According to EAM (force field), Au$_{6}$Pd (P4/mmm) (remark: without LO-TO splitting) has a highest optical phonon frequency at Γ of 148 cm⁻¹.
According to HSE06, AgAlS$_{2}$ (silver aluminum sulfide) (P3m1) (-2.4% biaxial strain in the (11-20) plane) has a theoretical electronic band gap of 2.68 eV. Experimentally, unstrained AgAlS2 (chalcopyrite, I-42d) has a band gap of 3.13 eV.
At the PET-OMAD-S (machine-learned potential) level, ordered Mg$_{0.5}$Hg$_{0.5}$O (P6$_{3}$/mmc) shows a V/N of 13.3 A^3/atom.
At the vdW-DF3-opt2 level, Zn$_{2}$TiO$_{4}$ (zinc orthotitanate) (Fd$\bar{3}$m) shows a V/N of 10.9 A^3/atom. Measurements on Zn2TiO4 (P4322) find a volume of 10.81 Å³/atom (diffraction).
At the r2SCAN+rVV10 level, CrNb2CN2 (Immm) (+3% biaxial strain in the (010) plane) shows a net spin moment of 0.00 Bohr magnetons per atom.
At the HSE12s level, ClN$_{2}$Na$_{2}$ (C2/m) shows a theoretical electronic band gap of 0.00 eV.
At the PBEsol level, CaRhZn$_{2}$ (R3m) (on the lattice of CaAgZn2) shows a phonon contribution to the basal-plane electrical resistivity at 300 K of 17.13 micro-ohm cm, a c-axis electron-phonon resistivity at 300 K of 46.97 micro-ohm cm, a λ$_{ep}$ of 0.452 and an electron mean free path at 300 K of 6.657 nm.
At the PBEsol level, AuHfLi$_{2}$ (F$\bar{4}$3m) shows a ΔH$_{f}$ of -0.19 eV per atom.
According to DSH, CsLiS (P6$_{3}$/mmc) has a theoretical minimum direct band gap of 4.391 eV.
According to LDA, ordered Sc$_{0.5}$Ga$_{0.5}$N (P3m1) (-1.5% uniaxial strain along [1-100]) has an energy relative to the unstrained structure of 1.577 meV per atom and a stress along the uniaxial loading direction (positive for tension) of -2.736 GPa.
According to PBEsol, RbCd2BO3BrCl (R3) (remark: without LO-TO splitting) has a highest optical phonon frequency at Γ of 1229 cm⁻¹.
At the PBEsol level, Ag2CaPbCl6 (R3) (remark: without LO-TO splitting) shows a highest optical phonon frequency at Γ of 229 cm⁻¹.
At the r2SCAN level, Ga$_{3}$N$_{2}$P (I$\bar{4}$m2) shows a V/N of 14.0 A^3/atom.
At the PBEsol level, Br$_{2}$Cl$_{4}$Cs$_{2}$Sn (C2/m) shows a lowest optical phonon frequency at Γ (imaginary shown as negative) of 34.27 cm⁻¹, a mean clamped-ion dielectric constant of 3.192 and an orientationally averaged refractive index in the long-wavelength limit of 1.787.
At the r2SCAN level, ordered PtS$_{0.5}$Se$_{0.5}$ (P$\bar{4}$m2) shows a V/N of 20.1 A^3/atom.
At the PET-MAD-S 1.6 (machine-learned potential) level, Al$_{2}$AsIn$_{2}$P$_{3}$ (P$\bar{4}$m2) (-1.5% uniaxial strain along [110]) shows a lowest optical phonon frequency at Γ (imaginary shown as negative) of 51.09 cm⁻¹.
According to PET-MAD-S 1.6 (machine-learned potential), GeO$_{8}$Zr$_{3}$ (I$\bar{4}$2m) (-1% biaxial strain in the (110) plane) has an energy relative to the unstrained structure of 2.480 meV per atom and an avg. in-plane stress (+ = tension) of -3.786 GPa.
At the HSE06 level, CsKPdH2 (I4mm) shows a theoretical electronic band gap of 1.77 eV.
At the rVV10 level, SiTe$_{2}$ (silicon ditelluride) (Ibam) shows a lowest optical phonon frequency at Γ (imaginary shown as negative) of 46.35 cm⁻¹.
According to SevenNet-0 (machine-learned potential), IrPSb (P2$_{1}$/c) (-1.5% biaxial strain in the (001) plane) has a V/N of 19.0 A^3/atom.
At the HSEsol level, BiK$_{3}$Se$_{4}$ (Cmmm) shows a theoretical electronic band gap of 0.00 eV.
According to PBEsol+DMFT, NiCu2Sn4 (C2/m) has a largest paramagnetic-state d-shell local moment at long times of 0.035 Bohr magnetons, a maximum equal-time d-shell moment of 0.937 Bohr magnetons and a ratio of the quasiparticle effective mass to the band mass of 1.051.
At the PET-OMAD-S (machine-learned potential) level, Ag$_{2}$CaIn (Fm$\bar{3}$m) shows a ΔH$_{f}$ of -0.32 eV per atom.
At the PBEsol level, ClSTb (P4/nmm) shows a net spin moment of 2.00 Bohr magnetons per atom.